Q: What does r2SCAN+U give for ilmenite-type MgMnO3?
A: The cell volume per atom is 10 Å³ per atom.

Task: estimate the DFT (r2SCAN) result for Li3Mn2NiP3 [P4/nmm, tetragonal].
Answer: cell volume per atom 15 Å³ per atom

Q: What does r2SCAN+rVV10 give for FeSbS3 [Pm]?
A: The cell volume per atom is 22 Å³ per atom.

Q: What does DFT (r2SCAN) give for Chevrel-phase PbMo6Se8?
A: The cell volume per atom is 22 Å³ per atom.

Q: What does DFT-PBE give for Ca4LaPt2 [C2/c, monoclinic]?
A: The cell volume per atom is 30 Å³ per atom.

Q: What does DFT (r2SCAN) give for Mn3Fe8AlS16 [P-4m2, tetragonal]?
A: The cell volume per atom is 18 Å³ per atom.

Q: What does r2SCAN+rVV10 give for K2PtF6 [P-3m1]?
A: The cell volume per atom is 14 Å³ per atom.
Experiment gives K2PtF6 (P-3m1) a volume of 14.81 Å³/atom (diffraction).

Q: What does DFT (r2SCAN) give for Li3TaO4 [P4/mmm]?
A: The cell volume per atom is 11 Å³ per atom.
Experiment gives Li3TaO4 (C2/c) a volume of 9.43 Å³/atom (293 K, diffraction).